Calculated properties

AuLaSb<sub>2</sub> [P4/nmm] / r2SCAN meta-GGA / energy of cohesion: 3.98 eV per atom
fcc iridium [Fm-3m] / rev-vdW-DF2 / effective isotropic shear modulus μ: 228 GPa / isotropic modulus of elasticity E: 565 GPa / effective isotropic Poisson ratio: 0.242 / second-order elastic constant C<sub>11</sub>: 606 GPa / second-order elastic constant C<sub>12</sub>: 244 GPa / second-order elastic constant C<sub>13</sub>: 244 GPa [measured: shear modulus 208.88 GPa (A1 (fcc)), Young's modulus 517 GPa (fcc, 293 K, static), Poisson's ratio 0.26 (fcc, 298 K, annealed), C11 580 GPa (fcc, 298 K), C12 242 GPa (single crystal, 300 K)]
K2EuSiSe5 [P21/c], on the r2SCAN+rVV10 structure / r2SCANh / computed energy band gap: 1.3 eV [measured: band gap 2.0 eV (monoclinic)]
rock-salt rubidium fluoride / revPBE+D3 / effective isotropic shear modulus μ: 12.8 GPa / isotropic modulus of elasticity E: 32.5 GPa / effective isotropic Poisson ratio: 0.268 / second-order elastic constant C<sub>11</sub>: 49.4 GPa / second-order elastic constant C<sub>12</sub>: 10.3 GPa / second-order elastic constant C<sub>13</sub>: 10.3 GPa [measured: shear modulus 12.7 GPa (single crystal, Voigt-Reuss-Hill average of single-crystal constants), Young's modulus 33.35 GPa (NaCl structure, polycrystal, 298 K, Voigt-Reuss-Hill average of single-crystal constants, from single-crystal elastic constants), Poisson's ratio 0.303 (rock salt, single crystal, 300 K, Hill average from single-crystal constants, ultrasonic pulse), C11 57 GPa (rock salt, single crystal), C12 12.5 GPa (rock salt, single crystal)]
La4Cu6MnS10 [P-1] / rVV10 / Mn spin moment: 4.16 Bohr magnetons
B3 beryllium monosulfide / HSEsol / length of lattice vector a: 4.831 angstrom [measured: a = 4.87 Å (zinc blende (B3), powder, 300 K, energy-dispersive x-ray diffraction)]
rhombohedral KIO3 [R3m] / r2SCAN0 / ε(0): 9 [measured: KIO3 (P1): static permittivity 16.85 (298 K, at 2 MHz)]
BaHgS<sub>2</sub> [Pmc2<sub>1</sub>] / HSE06 hybrid DFT / average volume per atom: 28 Å^3/atom [measured: volume 27.86 Å³/atom (296 K, diffraction)]
calcite-type vanadium(III) borate / r2SCAN meta-GGA / V spin moment: 1.60 Bohr magnetons
1T-stannic selenide / MS2 / average volume per atom: 28 Å^3/atom [measured: volume 25.74 Å³/atom (diffraction)]
Mn<sub>3</sub>O<sub>8</sub>Ta<sub>2</sub> [I4<sub>1</sub>/a] / r2SCAN meta-GGA / Mn spin moment: 4.21 Bohr magnetons
CrB-type nickel monoboride / HSE06+D3 / average volume per atom: 8 Å^3/atom [measured: volume 8.02 Å³/atom (diffraction)]